Calculated properties

[r²SCAN+D3(BJ)-ATM+SOC] ThSi2-type YSi2 (I41/amd): mean density of states in a window of roughly ±0.2 eV centred on EF = 0.402 states/eV per atom
[PET-OMat-S+D3(BJ) (machine-learned potential)] GaBr₂I (No. 2), at p = 2 GPa: lowest ω_opt(Γ) (< 0 if imaginary) = 41.26 cm^-1
[PBEsol] K2CdZrO4 (I-4): elastic tensor component C33 = 32.53 GPa, elastic tensor component C44 = 19.79 GPa, Poisson's ratio from the Hill-averaged bulk and shear moduli = 0.365, aggregate compressional wave velocity VP = 3.737 km s⁻¹, shear sound speed (polycrystalline) = 1.721 km s⁻¹, θD^el = 218.0 K
[r2SCAN] ZrTiMoPd (No. 216): ρ = 8.401 g/cc, mean distance to the closest neighbouring atom = 2.799 angstrom, cell length a = 6.463 angstrom, mean distance between the palladium site and the 8 closest atoms = 2.799 angstrom
[r2SCAN] SrAg₄Sb₂ (No. 166): cell length a = 4.750 angstrom, c-axis lattice parameter = 25.34 angstrom, ρ = 7.675 g/cc, mean distance to the closest neighbouring atom = 2.898 angstrom, min. Sr–1NN distance = 3.390 angstrom, longest Sr bond length in the first coordination shell = 3.776 angstrom [experimental value: a = 4.74, c = 25.029 Å (295 K, diffraction)]
[PET-MAD-S 1.6 (machine-learned potential)] Cr₆N (No. 162), using the Cr₆O cell parameters: lowest ω_opt(Γ) (< 0 if imaginary) = 45.80 cm^-1
[r2SCAN] Y₃Ni₂CuAl₃ (No. 189): ρab (phonon-limited, 300 K) = 45.19 μΩ cm, c-axis electron-phonon resistivity at 300 K = 17.64 μΩ cm, EPC constant λ = 0.427, electron mean free path at 300 K = 4.871 nm
[HSE06] NaTlS₃ (No. 8): theoretical band gap = 1.90 eV